{"formula": "Ga2Na2GeS6", "sg": "Fdd2", "xc": "HSEsol", "volume [Å³/atom]": 23.2, "expt.": "volume 23.31 Å³/atom (293 K, diffraction)"}
{"formula": "L12 scandium trialuminide", "xc": "r²SCAN, Reuss's bound at 300 K", "bulk modulus [GPa]": 90, "expt.": "bulk modulus 91.5 GPa (L12 ordered cubic, 298 K)"}
{"formula": "Pb4V2O21Se6", "sg": "Fdd2", "xc": "PBE+U", "lattice constant a [Å]": 12.373, "lattice constant b [Å]": 26.081, "lattice constant c [Å]": 13.604, "expt.": "a = 12.215, b = 25.029, c = 13.015 Å (296 K, diffraction, on the paper's own axes)"}
{"formula": "Bi2ZnB2O7", "sg": "Pba2", "xc": "r²SCAN+D3", "bulk modulus [GPa]": 109}
{"formula": "CaWO4", "sg": "I41/a", "xc": "revPBE+D3", "remark": "without LO-TO splitting", "top optical phonon [cm-1]": 899, "expt.": "highest zone-centre phonon 912 cm⁻¹ (scheelite, single crystal, Raman, Ag mode)"}
{"formula": "rock-salt lead monotelluride", "sg": "Fm-3m", "xc": "revPBE", "longitudinal speed of sound [km/s]": 2.92, "transverse speed of sound [km/s]": 1.72, "Debye temperature [K]": 165, "expt.": "longitudinal speed of sound 2900 m/s (NaCl type), transverse speed of sound 1559 m/s, Debye temperature 136 K (from elastic constants, ultrasonic wave velocity)"}
{"formula": "Ni2MnGa", "sg": "Fm-3m", "xc": "r²SCAN+rVV10", "net moment [μB/atom]": 1.18, "expt.": "saturation moment per atom 1 μB (bulk samples)"}
{"formula": "bismuth oxyselenide", "sg": "I4/mmm", "xc": "BLYP", "remark": "of the electrons alone, at long wavelengths", "refractive index": 3.56, "birefringence": 0.502}